Simulation summary

[DFT (PBE)] cubic titanium orthosilicate (TiSiO4) (No. 216): Poisson's ratio (Voigt–Reuss–Hill average) = 0.394, longitudinal sound velocity v_l (polycrystalline) = 8.907 km/s, v_t (polycrystal) = 3.729 km/s, elastic Debye temperature θ_D = 454.3 K
[PBE+D3(BJ)] trigonal ordered Hf0.5Zr0.5Se2 (No. 164), +3.6% shear strain between [1-100] and [11-20]: lowest zone-centre optic mode frequency (negative when imaginary) = 26.17 cm-1
[HSEsol] Mg3Zn2CdO6 (P31m): theoretical E_gap = 2.87 eV
[GW (G₀W₀@PBE)] fluorite calcium difluoride, +1% biaxial strain in the (001) plane: theoretical E_gap = 10.18 eV [lab value: unstrained CaF2 (Fm-3m): band gap 12.6 eV]
[GFN1-xTB (tight binding)] zinc-blende aluminum monophosphide: v_t (polycrystal) = 4.122 km/s, elastic Debye temperature θ_D = 491.2 K [lab value: Debye temperature 687 K (300 K)]
[MS2] trigonal Cu2NCl (No. 156): near-Fermi-level density of states (DOS, window half-width ≈ 0.2 eV) = 0.585 states/eV per atom, average electron speed at the Fermi level = 3.132 10⁵ m/s, spin polarization around the Fermi energy = -32.55 %, largest local spin magnetic moment μ_spin = 0.275 μ_B
[DFT-LDA] SiO2 (I-42d) (remark: doubtful): average nearest-neighbour interatomic distance = 1.608 Å
[DFT (PBE)] Ni2AlAs (Pmc21), -3% biaxial strain in the (010) plane: near-Fermi-level density of states (DOS, window half-width ≈ 0.2 eV) = 0.387 states/eV per atom, strain energy E_s = 14.38 meV/atom, average in-plane normal stress (+ tensile, − compressive) = -5.737 GPa
[DFT (PBEsol)] cubic lanthanum aluminium oxide (No. 221), +1.2% biaxial strain in the (111) plane: theoretical E_gap = 3.35 eV [lab value: unstrained LaAlO3 (R-3c): band gap 5.6 eV (single crystal, optical measurement)]
[DFT (PBEsol)] ilmenite-type magnesium metasilicate, -3% biaxial strain in the (0001) plane, other dimensions held: electron effective mass m* = 0.40 m_0
[PBE+D3(BJ)] Zr2Pt3S2Se8 (P-3m1), +1.2% uniaxial strain along [11-20]: atomic volume = 21.6 Å³ per atom
[DFT-LDA] hexagonal gallium monophosphide (GaP) (No. 187): C44 = 9.59 GPa, Poisson's ratio (Voigt–Reuss–Hill average) = 0.310 [lab value: GaP (F-43m): Poisson's ratio 0.31 (single crystal)]
[SevenNet-0 (machine-learned potential)] monoclinic Cu2AgNi (No. 3), +3% biaxial strain in the (001) plane: atomic volume = 13.6 Å³ per atom
[MACE-MPA-0 (machine-learned potential)] monoclinic Hg3Cu7HfCa (No. 6): enthalpy of formation = 0.00 eV atom⁻¹
[AM05] orthorhombic chromium orthoniobate (CrNbO4) (No. 31): theoretical E_gap = 0.00 eV [lab value: CrNbO4 (alloy, P42/mnm): band gap 2.39 eV (UV-vis diffuse reflectance)]
[rigid-ion Morse (force field)] CoAl2O4 (Fd-3m), +3.6% biaxial strain in the (001) plane: atomic volume = 9.6 Å³ per atom
[PBE+D3(BJ)] rhombohedral Bi2MnTe4 (No. 166), -4.5% uniaxial strain along [11-20], other dimensions held: theoretical E_gap = 0.00 eV [lab value: unstrained Bi2MnTe4 (R-3m): band gap 0.17 eV (single crystal, 30 K, infrared interband onset)]
[r2SCAN meta-GGA] hexagonal ordered LuIn0.5Ga0.5O3 (No. 187): theoretical min. direct gap = 2.619 eV
[DFT (PBE)] HfNiGeSi (Pm): unit cell dimension a = 6.128 Å, lattice constant b = 3.068 Å, c lattice constant = 6.738 Å, mass density = 8.859 g/cm^3, average nearest-neighbour interatomic distance = 2.469 Å, conventional unit cell angle β = 90.44 deg
[DFT (PBE)] α-elemental tin (No. 227): DOS(E_F) = 0.081 states/eV per atom
[DFT (PBEsol)] tetragonal caesium silver bismuth bromide (Cs2AgBiBr6) (No. 123): enthalpy of formation = -1.21 eV atom⁻¹
[PET-MAD-S 1.6 (machine-learned potential)] monoclinic SnCu2Ag (No. 6), +1.6% uniaxial strain along [010]: atomic volume = 15.8 Å³ per atom
[PBEsol+SOC] SnSi2 (Fm-3m) (remark: doubtful: it includes the strain energy of another functional's geometry): E − E(C2/m) = 587.4 meV/atom
[DFT (PBE)] Ga2AlAs3 (Cm), -1% uniaxial strain along [100]: orientationally averaged effective hole mass (harmonic average) = 0.094 m_0, strain energy E_s = 0.789 meV/atom, uniaxial stress (+ tensile, − compressive) = -1.040 GPa